Computed values

* tetragonal Ag2CuVTe4 in P-42m, #111: r2SCAN+rVV10 formation energy -0.2 eV per atom
* orthorhombic aluminium oxyfluoride in Pnma, #62: DFT-r2SCAN formation energy -3.5 eV per atom
* orthorhombic tripotassium vanadate in Fmm2, #42, non-spin-polarized: DFT-HSE06 formation energy -2.2 eV per atom
* triclinic Fe9O10 in P-1, #2: r2SCAN+U+rVV10 formation energy -1.5 eV per atom
* orthorhombic Pr3Pd2Ge3 in Cmcm, #63: DFT-r2SCAN formation energy -1.0 eV per atom
* Rh2P in Fm-3m: DFT-r2SCAN formation energy -0.8 eV per atom
* monoclinic HgGa2Se3 in P2_1/m, #11: DFT-r2SCAN formation energy -0.5 eV per atom
* tetragonal Y(CO3)2 in I-42d, #122: DFT-r2SCAN formation energy -2.0 eV per atom
* cubic TiV2O4 in Fd-3m, #227: DFT-HSE06 formation energy -2.8 eV per atom
* A15 Ti3Ir: DFT-r2SCAN formation energy -0.6 eV per atom
* tetragonal calcium iron arsenide in I4/mmm, #139: DFT-r2SCAN formation energy -0.6 eV per atom
* orthorhombic NdNiSn in Pnma, #62: DFT-r2SCAN formation energy -0.7 eV per atom
* tetragonal Ca5Ac2 in I4/mmm, #139: DFT-r2SCAN formation energy 0.0 eV per atom
* SrMg5Hg2 in Immm: DFT-r2SCAN formation energy -0.3 eV per atom
* cubic Laves phase HfCr2, non-spin-polarized: DFT-r2SCAN formation energy 0.1 eV per atom
* cubic Li2PtAl in F-43m, #216: DFT-r2SCAN formation energy -0.7 eV per atom
* orthorhombic Sr6Ga3O in Cmc2_1, #36: DFT-r2SCAN formation energy -0.8 eV per atom
* AgCu2SbTe4 in I-42m: r2SCAN+rVV10 formation energy 0.0 eV per atom
* Ca3SbBO3 in P63/mmc: r2SCAN+rVV10 formation energy -2.6 eV per atom
* As4S4 in C2/c: r2SCAN+rVV10 formation energy -0.2 eV per atom [experiment: formation enthalpy = -31 kJ/mol for AsS (β, 298.15 K)]
* trigonal GdZnAlGe2 in P3m1, #156: DFT-PBEsol formation energy -0.5 eV per atom
* monoclinic Sr2P2S6 in P2_1/c, #14: DFT-HSE06 formation energy -1.3 eV per atom
* Sr2MgH6 in P-3m1: r2SCAN+rVV10 formation energy -0.6 eV per atom
* ZrTaN3 in Pnma: DFT-r2SCAN formation energy -1.5 eV per atom
* monoclinic K3BAs2 in C2/c, #15: DFT-r2SCAN formation energy -0.5 eV per atom
* tetragonal hafnium dioxide: r2SCAN+rVV10 formation energy -3.8 eV per atom [experiment: HfO2 (monoclinic, P21/c): formation enthalpy = -1144.7 kJ/mol (298 K)]
* D022 VPt3 in I4/mmm, #139: DFT-r2SCAN formation energy -0.5 eV per atom [experiment: formation enthalpy = -110 kJ/mol (direct synthesis calorimetry at 1473 K)]
* orthorhombic Zr2S in Pnnm, #58: DFT-PBEsol formation energy -1.3 eV per atom
* orthorhombic SrInI3 in Cmcm, #63: r2SCAN+rVV10 formation energy -1.4 eV per atom
* tetragonal CrGeSbO6 in P-42_1m, #113: r2SCAN+U formation energy -1.9 eV per atom
* orthorhombic BaIn4Te7 in Pmn2_1, #31: DFT-HSE06 formation energy -0.7 eV per atom
* tetragonal MnGa2 in P4/mmm, #123: DFT-r2SCAN formation energy -0.2 eV per atom